As measured, LiCl (Fm-3m) has a highest zone-centre phonon of 201 cm⁻¹ (film, far-infrared transmission).
Q: What does DFT (PBEsol) give for wurtzite lithium chloride ((0001) plane strained biaxially by -0.8%) (remark: without LO-TO splitting)?
A: The ω_max(Γ) is 387 cm⁻¹.

Q: What does DFT (PBEsol) give for BAl2AsSb2 (Cm)?
A: The ρ_calc is 4.605 g/cm³, the average nearest-neighbor distance ⟨d_NN⟩ is 2.287 Å, the unit-cell parameter a is 13.32 Å, the lattice constant b is 3.979 Å, the cell parameter along the c axis is 5.765 Å and the conventional unit cell angle β is 115.3 deg.

Q: What does PET-OMat-S (machine-learned potential) give for hexagonal Nb3AlC2 (P63/mmc)?
A: The formation energy is -0.55 eV atom⁻¹.

Q: What does MACE-MPA-0 (machine-learned potential) give for tetragonal PbCaTa2O6 (I-42m) (remark: without LO-TO splitting)?
A: The ω_max(Γ) is 629 cm⁻¹.

Q: What does DFT (PBEsol) give for FeCoB (Ima2) (+0.75% biaxial strain in the (001) plane)?
A: The electronic density of states near the Fermi level (within about 0.2 eV) is 0.721 states/eV per atom, the spin polarization near the Fermi level is -24.51 %, the largest local magnetic moment (spin contribution) is 1.921 μ_B, the total energy per atom referenced to zero strain is 1.368 meV/atom and the ⟨σ_∥⟩ (tension positive) is 3.437 GPa.

Q: What does PBE0 give for tetragonal Sc3AlN4 (I4/mmm) ((001) plane strained biaxially by +1%)?
A: The calculated direct gap E_g,dir is 2.071 eV.

Q: What does SevenNet-0 (machine-learned potential) give for cubic RbLaTiNbO6 (F-43m) (remark: without LO-TO splitting)?
A: The ω_max(Γ) is 707 cm⁻¹.

Task: estimate the DFT (PBE) result for tetragonal CsNaPdI2Br4 (I-4m2) (at 1.5 GPa).
Answer: calculated bandgap 0.23 eV

Task: estimate the DFT (PBE) result for monoclinic HZO (HfZrO4) (Pc) ((001) plane strained biaxially by +3%).
Answer: atomic volume 12.3 Å3/atom

Task: estimate the DFT-LDA result for Be4Se3S (P-43m) (-1% biaxial strain in the (111) plane).
Answer: atomic volume 15.4 Å3/atom

Task: estimate the DFT (PBEsol) result for BaSrO2 (R-3m) (on the lattice of BaHgO2).
Answer: electronic density of states near the Fermi level (within about 0.2 eV) 0.844 states/eV per atom, Fermi-surface average of v_F 1.583 10⁵ m/s, elastic constant C11 81.73 GPa, elastic constant C12 43.91 GPa, elastic constant C13 67.62 GPa and elastic constant C33 136.1 GPa

In the lab, unstrained Zn2As2O7 (C2/c) shows a volume of 12.13 Å³/atom (240 K, diffraction).
Q: What does DFT (PBE) give for monoclinic zinc pyroarsenate (Zn2As2O7) (C2/m) (+1% uniaxial deformation along [010])?
A: The atomic volume is 12.5 Å3/atom.

Q: What does r2SCAN meta-GGA give for InGaP2 (Pmn21)?
A: The unit-cell parameter a is 4.005 Å, the lattice constant b is 8.053 Å, the cell parameter along the c axis is 5.671 Å, the ρ_calc is 4.476 g/cm³ and the average nearest-neighbor distance ⟨d_NN⟩ is 2.403 Å.

Q: What does r2SCAN+D3(BJ)-ATM give for monoclinic Mg2Cd2CaZnSe6 (Cm)?
A: The average electron effective mass is 0.18 m_0.

Q: What does SevenNet-0 (machine-learned potential) give for orthorhombic ScMg2TaO6 (Pmm2)?
A: The atomic volume is 15.2 Å3/atom.

Task: estimate the DFT (PBE) result for β-brass (CuZn) (Pm-3m).
Answer: electronic density of states near the Fermi level (within about 0.2 eV) 0.244 states/eV per atom and Fermi-surface average of v_F 13.52 10⁵ m/s

Q: What does DFT (PBE) give for TaNb3O8 (Cmmm) (+1% biaxial strain in the (001) plane)?
A: The electronic density of states near the Fermi level (within about 0.4 eV) is 0.452 states/eV per atom and the ⟨σ_∥⟩ (tension positive) is 2.935 GPa.

Task: estimate the MACE-MPA-0 (machine-learned potential) result for monoclinic Si2GeO6 (C2) ((010)-plane biaxial strain: +1.6%, cell clamped out of plane) (remark: without LO-TO splitting).
Answer: ω_max(Γ) 1090 cm⁻¹

Q: What does DFT (PBEsol) give for orthorhombic ZrTi3V2N6 (Pmm2) ((001)-plane biaxial strain: +1.6%, cell clamped out of plane)?
A: The average nearest-neighbor distance ⟨d_NN⟩ is 2.097 Å, the min. N–1NN distance is 2.045 Å and the maximum distance from N to its first-shell neighbors is 2.231 Å.

Task: estimate the DFT (PBEsol) result for tetragonal ZnMnO3 (I4/mcm).
Answer: ρ_calc 5.930 g/cm³, average nearest-neighbor distance ⟨d_NN⟩ 1.903 Å, unit-cell parameter a 5.176 Å, cell parameter along the c axis 7.036 Å and mean distance d_avg of the 12 nearest atoms from the Zn site 2.579 Å

Task: estimate the DFT (PBE) result for cubic NbMn2Al (Fm-3m) (in the VMn2Al lattice).
Answer: net magnetic moment μ 0.49 μ_B/atom

Task: estimate the DFT (PBEsol) result for cubic NaBaCeAsO6 (F-43m) ((001)-plane biaxial strain: -4.5%, cell clamped out of plane).
Answer: lowest optical phonon frequency at Γ (imaginary shown as negative) -150.8 cm⁻¹, average high-frequency dielectric constant 4.829, directionally averaged long-wavelength refractive index 2.197 and signed birefringence (n_ε − n_ω) -0.013

Q: What does PET-OMat-S (machine-learned potential) give for rhombohedral HfZrMo4N6 (R3) ((0001)-plane biaxial strain: +1.6%, cell clamped out of plane)?
A: The total energy per atom referenced to zero strain is 9.785 meV/atom and the ⟨σ_∥⟩ (tension positive) is 8.790 GPa.

Q: What does DFT (PBEsol) give for In5PAs3Sb (R3m)?
A: The elastic constant C44 is 22.26 GPa, the Poisson's ratio from the Hill-averaged bulk and shear moduli is 0.302, the empirically predicted hardness H_V is 3.708 GPa, the longitudinal wave velocity of the polycrystalline aggregate is 3.978 km s⁻¹, the v_t (polycrystal) is 2.117 km s⁻¹ and the Debye temperature from elastic constants is 229.6 K.

Q: What does DFT (PBEsol) give for orthorhombic CSiO4 (Cmmm)?
A: The hole conductivity effective mass (directional harmonic mean) is 1.540 m_0.

Q: What does rev-vdW-DF2 give for monoclinic MnPTe3 (C2)?
A: The formation energy is 0.00 eV atom⁻¹.

Q: What does PET-OMat-S (machine-learned potential) give for monoclinic Hf2Ti3CN4 (C2/m)?
A: The K_0 is 250 GPa.

Q: What does PET-MAD-S 1.6 (machine-learned potential) give for tetragonal Cs2ZrF4Br2 (P4/mmm) (-1% uniaxial deformation along [001]) (remark: doubtful: it relaxed to a cell whose proportions differ from the given one's by over 8%)?
A: The atomic volume is 25.0 Å3/atom.

Q: What does DFT (PBE) give for orthorhombic HfSi5C4Ge2 (Pmm2) ((100) plane strained biaxially by +0.8%)?
A: The electronic density of states near the Fermi level (within about 0.4 eV) is 0.186 states/eV per atom, the total energy per atom referenced to zero strain is 1.666 meV/atom and the ⟨σ_∥⟩ (tension positive) is 2.237 GPa.

Task: estimate the r2SCAN+rVV10 result for trigonal CdZnTe2 (P-3m1).
Answer: average electron effective mass 0.15 m_0

Experimentally, unstrained ZnS (hexagonal (C6v)) has an electron mass of 0.28 m_e (single crystal).
Task: estimate the DFT (PBE) result for 15R-zinc sulfide (+4.5% [11-20]/[1-100] shear strain).
Answer: average electron effective mass 0.17 m_0

Q: What does DFT (PBEsol) give for PbSi5C3Ge3 (Pm)?
A: The atomic volume is 16.2 Å3/atom.